rhombohedral InGaSbAs (space group R3m); PET-OMat-S+D3(BJ) (machine-learned potential); volume 28.7 Å³ per atom
rhombohedral AuAg3 (space group R-3m); DFT-PBE; unit-cell parameter a 2.940 Å; unit cell dimension c 28.58 Å; mass density 12.12 g/cm3; average nearest-neighbor distance 2.921 Å; shortest interatomic distance 2.917 Å
AlCu (space group C2/m), neutral Al-on-Cu antisite, 36-atom cell, Al-rich; PBE+D3(BJ) (remark: doubtful: it includes the strain energy of another functional's geometry); defect formation energy -0.44 eV
Hf3S5Se (space group P3m1), P substituting for S (site 1 of 5), 1 in 20; r2SCAN+D3(BJ); unit-cell parameter a 3.629 Å; unit cell dimension c 17.85 Å; avg. dopant–NN distance (3 neighbors) 2.523 Å; ΔV/V (per-atom volumes) -0.170 %
As2Se3 (space group C2/m), sheet, 2 layers; PBE+rVV10L; electron affinity χ 4.45 eV
monoclinic GaTe (space group C2/m); DFT (LDA); theoretical band-gap energy 0.63 eV; vs expt.: band gap 1.66 eV (monoclinic layered, photoluminescence)
tetragonal LuNi2B2C (100) (space group I4/mmm), slab thickness = 6.9 Å; DFT-PBE; workfunction 4.28 eV
monoclinic YInGa2Al2N6 (space group Cm); optB88-vdW (remark: doubtful: it includes the strain energy of another functional's geometry); ΔH_mix relative to InGaAlN3 (Cm) and YGaAlN3 (Cm) 5.353 meV atom⁻¹
Sc3In2AlN6 (space group P2/m); DFT-PBEsol; volume 11.2 Å³ per atom
monoclinic Fe3CoB4 (space group Pm); DFT-PBE; mean density of states in a window of roughly ±0.4 eV centred on EF 0.738 states/eV per atom; spin polarization near the Fermi level -57.46 %; max. atomic spin moment ms 1.295 Bohr magnetons
alpha-ZrSi (100) (space group Pnma), slab thickness = 10.4 Å; DFT-PBEsol; average nearest-neighbor distance 2.560 Å; slab thickness between the outermost nuclei 8.832 Å; shortest interatomic distance 2.428 Å
BiTeI (space group P3m1), sheet, 3 layers; r2SCAN+SOC (remark: doubtful); electron affinity χ 6.00 eV
monoclinic NbOI2 (space group C2), free-standing 2D crystal, 2-layer-thick film; PBE+D3(BJ); theoretical minimum direct energy gap 0.776 eV
rhombohedral Pb2SSe (10-10) (space group R-3m), slab thickness = 6.1 Å; DFT-PBEsol (remark: doubtful: the gap is so narrow that the bands may be crossed or inverted); theoretical minimum direct energy gap 0.287 eV; vs expt.: bulk PbS0.5Se0.5 (alloy, Fm-3m): band gap 0.33 eV (300 K)
anatase TiO2 (100) (space group I41/amd), slab thickness = 5.7 Å; DFT-HSE06; theoretical minimum direct energy gap 4.147 eV; vs expt.: bulk TiO2 (anatase, I41/amd): smallest direct gap 3.5 eV
orthorhombic GdScSi2 (010) (space group Amm2), slab thickness = 6.3 Å; DFT-PBE; average nearest-neighbor distance 2.632 Å; slab thickness between the outermost nuclei 4.229 Å; shortest interatomic distance 2.386 Å
orthorhombic WMoSi4 (110) (space group Cmme), slab thickness = 3.9 Å; WC; mean density of states in a window of roughly ±0.2 eV centred on EF 0.518 states/eV per atom
tetragonal GaB2P3 (space group I-4m2), S_P center (next to 2 B), substituted fraction x = 1/15; RPBE (remark: doubtful: it includes the strain energy of another functional's geometry); substitutional energy 1.00 eV
orthorhombic TiCoSi (010) (space group Pnma), slab thickness = 5.5 Å; DFT (LDA); workfunction 4.62 eV
Al2In2GaAs2Sb3 (space group Pm); DFT-r2SCAN; ΔH_mix relative to In4GaAs2Sb3 (Cm) and Al4GaAs2Sb3 (Cm) 5.560 meV atom⁻¹
tetragonal Cd2PbO4 (space group I4/mmm); SevenNet-l3i5 (machine-learned potential); volume 15.4 Å³ per atom
CrB-type NbB (001) (space group Cmcm), slab thickness = 4.7 Å; vdW-DF-C09; workfunction 3.63 eV; vs expt.: NbB (Cmcm): work function 3.61 eV (298 K)
orthorhombic LaAlRu (space group Imma); DFT-PBE (remark: doubtful: the cell and its end members may not have kept one structure); ΔH_mix relative to LaRu2 (Fd-3m) and LaAl2 (Fd-3m) -140.8 meV atom⁻¹
orthorhombic WAl2 (100) (space group Cmmm), slab thickness = 7.3 Å; optB88-vdW (remark: doubtful: it includes the strain energy of another functional's geometry); γ_surf 1.77 J/m2
rhombohedral MgGePAs (11-20) (space group R3m), slab thickness = 4.0 Å; PBE+D3; electron affinity χ 4.35 eV
sinoite (Si2N2O), (010) slab, slab thickness = 8.3 Å; DFT-PBE; γ_surf 2.01 J/m2
hexagonal Hf3ZrNb4N8 (space group P-6m2), O_N center (next to 3 Hf and 3 Nb), substituted fraction x = 1/16; DFT-PBEsol; mean density of states in a window of roughly ±0.4 eV centred on EF 0.351 states/eV per atom
cubic MnFeIn4O8 (space group F-43m); SevenNet-0 (machine-learned potential) (remark: not the ground state); polycrystalline transverse sound velocity 2.579 km s⁻¹; Debye temperature from elastic constants 362.1 K
L12 Mg3Sn (111), slab thickness = 7.7 Å; revPBE+D3(BJ) (remark: doubtful: it includes the strain energy of another functional's geometry); γ_surf 0.92 J/m2
orthorhombic PdNiGe2 (010) (space group Pmc21), slab thickness = 6.0 Å; DFT-r2SCAN; mean density of states in a window of roughly ±0.2 eV centred on EF 0.507 states/eV per atom
trigonal In6Te3Se2S (space group P3m1); PET-OMat-S+D3(BJ) (machine-learned potential); B0 27 GPa
trigonal AgCu2 (space group P-3m1); EAM (force field); volume 13.8 Å³ per atom